| crystal | symmetry | theory | result | experiment |
|---|---|---|---|---|
| cesium manganese sulfide Cs2Mn3S4 | #72 | DFT (r2SCAN) | largest site-resolved magnetic moment 4.13 μB; magnetization 0.00 T; E(lowest non-FM order) − E(FM) -273 meV per magnetic atom | - |
| corundum-type Mg4Nb2O9 | - | the RPA on formation and cohesion (on r²SCAN's orbitals) | RPA cohesive energy 5.75 eV atom⁻¹; formation energy E_f at the RPA level -2.98 eV atom⁻¹ | formation enthalpy = -4424 kJ/mol, or -3.057 eV/atom (powder, DSC heat of reaction of MgO with Nb2O5) |
| holmium bromide HoBr3 | #12 | r²SCAN+rVV10 | cell volume per atom 34 A^3/atom | - |
| gallium ruthenium oxide GaRuO4 | #14 | r²SCAN+DMFT at 600 K | magnetic-ion character at the poorer band edge in DMFT, set to 0 if gapless or if a wide band determines the gap 0.00 % | - |
| Th-Mn-Co compound Th2Mn2Co15 | #166 | DFT (r2SCAN) | compression modulus 156 GPa | - |
| actinium cobalt oxide Ac3CoO6 | #36 | DFT (r2SCAN) | cell volume per atom 17 A^3/atom | - |
| K2HfF6 | Fm-3m | hybrid DFT (HSE06) | calculated electronic band gap 9.3 eV | - |
| Lu-Rh-Al compound Lu2Rh3Al9 | #63 | DFT (r2SCAN) | magnetization M 0.0 Bohr magnetons per atom | - |
| DyUN2 | R-3m | DFT (r2SCAN) | compression modulus 181 GPa | - |
| Fe-Ni compound Fe7Ni5 | #12 | DFT (r2SCAN) | ρ 8.37 g cm⁻³; formation energy ΔEcp relative to the most competing phases 34 meV atom⁻¹; E_coh 4.72 eV atom⁻¹; total density of states (TDOS) at EF 0.64 per eV per atom | - |
| lanthanum titanium nitride La2TiN3 | #15 | r²SCAN+DMFT at 600 K | magnetic-ion character at the poorer band edge in DMFT, set to 0 if gapless or if a wide band determines the gap 0.00 % | - |
| Ta2TeSe2 | #11 | DFT (r2SCAN) | formation energy from the elements -0.7 eV atom⁻¹ | - |